Simulation summary

[DFT-PBEsol] rutile VO2 (P4_2/mnm, no. 136) (remark: doubtful): cell volume per atom = 10 Å^3/atom [lab value: volume = 9.77 Å³/atom (diffraction)]
[PBE+D3(BJ)] ReSSe (R3m, no. 160): formation enthalpy = -0.3 eV per atom
[DFT-PBE] Hf2Ti5IrSi8 (Pm, no. 6) (remark: doubtful: it includes the strain energy of another functional's geometry): formation enthalpy = -0.7 eV per atom
[DFT-PBE] ordered Hg0.5Zn0.5Br2, atomically thin sheet, cell parameters taken from HgZnCl4: ionization potential = 6.6 eV
[DFT (LDA)] InB7N8 (Pmm2, no. 25): cell volume per atom = 10 Å^3/atom
[PET-MAD-S 1.6 (machine-learned potential)] La3Sc3Zn2C2 (P-4m2, no. 115): formation enthalpy = -0.3 eV per atom
[revPBE] alpha-cristobalite SiO2 (P4_12_12, no. 92) (remark: doubtful: it includes the strain energy of another functional's geometry): formation enthalpy = -2.7 eV per atom [lab value: formation enthalpy = -909 kJ/mol (α-cristobalite, 298 K)]
[DFT-PBE] SrTiO3 (I4/mcm), on the lattice of SrZrO3: mean nearest-neighbor separation = 2.233 angstrom, mean bond length between the Ti site and its 6 nearest neighbours = 2.069 angstrom
[DFT-HSE06] Bi2FeAlSe6 (R3): magnetization M = 0.5 μB/atom
[EAM (force field)] FeCo9 (P-6m2, no. 187), at a pressure of 3 GPa: cell volume per atom = 11 Å^3/atom
[DFT-PBE] ordered Mg0.5Zn0.5Te (P3m1, no. 156) (remark: doubtful): static relative permittivity = 10
[DFT-PBEsol] CrFe2 (Fmmm, no. 69), (001) plane strained biaxially by -0.5%: magnetization M = 0.0 μB/atom
[r²SCAN+rVV10] NbWS2Se2 (P3m1, no. 156): cell volume per atom = 20 Å^3/atom
[MACE-MPA-0 (machine-learned potential)] Fe2Co2PtNi (P4mm) (remark: without LO-TO splitting): ω_max(Γ) = 239 cm-1
[DFT-PBE] ordered Hg0.5Zn0.5S0.75Se0.25 (P3m1, no. 156), (11-20) plane strained biaxially by +1.2%: strain energy = 1.809 meV/atom, mean biaxial stress (tension positive) = 1.065 GPa
[DFT-PBEsol] IrPdNi2Si2Ge2 (Pm), -0.75% biaxial strain in the (001) plane: average DOS within approximately ±0.2 eV of the Fermi level = 0.304 states/eV per atom, strain energy = 1.307 meV/atom, mean biaxial stress (tension positive) = -2.057 GPa
[MACE-MPA-0 (machine-learned potential)] Mg2HfGeO6 (R3, no. 146): Hill shear modulus = 82.88 GPa, VRH Young's modulus = 210.0 GPa, elastic stiffness coefficient c11 = 276.1 GPa, elastic stiffness coefficient c12 = 111.9 GPa, elastic stiffness coefficient c13 = 81.22 GPa, elastic stiffness coefficient c33 = 255.1 GPa
[HSE06@PBE] Bi2S3, sheet, +1.2% biaxial strain in its plane: calculated VBM–CBM gap = 1.6 eV
[DFT-PBE] Ga2AlPAs2 (P3m1, no. 156), (0001)-plane biaxial strain: +1%, cell clamped out of plane (remark: without LO-TO splitting): ω_max(Γ) = 408 cm-1
[DFT-PBEsol] Y2AgGa (P4/mmm, no. 123), at a pressure of 1.5 GPa: a-axis length = 3.466 angstrom, lattice constant c = 7.328 angstrom, mass density = 6.704 g/cm3, mean nearest-neighbor separation = 3.051 angstrom, minimum first-shell coordination distance d_min of Ag = 3.078 angstrom, longest Ag–X distance (X = first-shell neighbor) = 3.078 angstrom
[DFT-PBE] LiSr2CoN2 (P4_2/mnm, no. 136), ↑↓↑↓ spin stacking of (001) planes: largest on-site spin moment = 1.498 μ_B, relative energy (reference: run with ferromagnetic initial moments) = 17.61 meV per Co atom
[DFT-PBE] VNbO4 (Cmmm, no. 65): average DOS within approximately ±0.2 eV of the Fermi level = 0.560 states/eV per atom, spin polarization near the Fermi level = 84.44 %, largest on-site spin moment = 1.599 μ_B
[PET-OMat-S (machine-learned potential)] BeTe3 (P-421m) (remark: doubtful: it relaxed to a cell whose proportions differ from the given one's by over 8%): formation enthalpy = 0.2 eV per atom
[DFT-PBE] MgGa2As2 (Cmmm, no. 65) (remark: doubtful): average DOS within approximately ±0.2 eV of the Fermi level = 0.362 states/eV per atom
[DFT-PBE] VCrRh2B2 (P-62m): largest on-site spin moment = 0.000 μ_B
[rev-vdW-DF2] ordered Hf0.5Zr0.5NiSn (R3m, no. 160), (11-20) plane strained biaxially by +4.5% (remark: doubtful: so small a gap may close between the k-points): calculated VBM–CBM gap = 0.0 eV
[PBE0@PBE] MgZrN2 (R-3m, no. 166): calculated VBM–CBM gap = 2.8 eV
[PET-MAD-S 1.6 (machine-learned potential)] ordered Ga0.75Al0.25As (Pm, no. 6), (001) plane strained biaxially by +2%: strain energy = 8.608 meV/atom, mean biaxial stress (tension positive) = 2.932 GPa
[DFT-PBE] Li3AgB4C4 (P2/m, no. 10): formation enthalpy = -0.2 eV per atom
[GFN1-xTB (tight binding)] ordered Ge0.2Si0.8C (Imm2, no. 44), at a pressure of 4 GPa: calculated minimum direct energy gap = 2.146 eV
[rev-vdW-DF2] Ta2Si3C3Sn2 (R3m, no. 160): cell volume per atom = 16 Å^3/atom
[DFT-PBE] Au3In3Sb2 (Pmm2, no. 25): average DOS within approximately ±0.2 eV of the Fermi level = 0.452 states/eV per atom